Crystal, Symmetry, Functional, Remark, Result, measured
Li4Ba3Cu2S6, I4/mmm, HSE06, -, computed minimum direct band gap 1.76 eV, -
caesium silver bismuth bromide double perovskite, -, r2SCAN, -, computed minimum direct band gap 2.70 eV, "Cs2AgBiBr6 (Fm-3m): smallest direct gap = 2.5 eV (film, optical absorption)"
NiTaGe, Pnma, r2SCAN, -, enthalpy of formation -0.5 eV atom⁻¹, -
Co2Rb4F11, I4mm, r2SCAN+U, the magnetic order is undecided, net magnetization 0.1 μB/atom, -
VNiRb2Cl6, Fm-3m, PBE, -, enthalpy of formation -1.3 eV atom⁻¹, -
barium metaantimonate, P63/mcm, r2SCANh, -, volume per atom 16 Å3/atom, "BaSb2O6 (P-31m): volume = 15.59 Å³/atom (294 K, diffraction)"
YLiTe2, R-3m, r2SCAN, -, volume per atom 29 Å3/atom, -
Os3TiHf9Si, P63/mmc, r2SCAN, -, volume per atom 19 Å3/atom, -
AlInMgS4, I-4, PBE, -, enthalpy of formation -1.0 eV atom⁻¹, -
Zr3Mn2, I4/mmm, r2SCAN, -, B0 86 GPa, -
RbKBe2V2O8, P-3m1, r2SCAN+rVV10, -, crystal density 3.12 g/cm3; ΔE vs. competing phases 32 meV/atom; E_coh 5.68 eV atom⁻¹, -
BiCaK, Pnma, r2SCAN+rVV10, -, enthalpy of formation -0.9 eV atom⁻¹, -
PtBaH6, R-3m, HSE06, -, computed minimum direct band gap 3.74 eV, -
cerium hexaboride, Pm-3m, r2SCAN, -, volume per atom 10 Å3/atom, "volume = 10.12 Å³/atom (165 K, diffraction)"
CuZn2As2O8, P-1, r2SCAN, -, net magnetization 0.0 μB/atom, -
ZnRb2SiTe4, I-42m, r2SCAN, -, crystal density 4.68 g/cm3; ΔE vs. competing phases 7 meV/atom; E_coh 2.84 eV atom⁻¹, -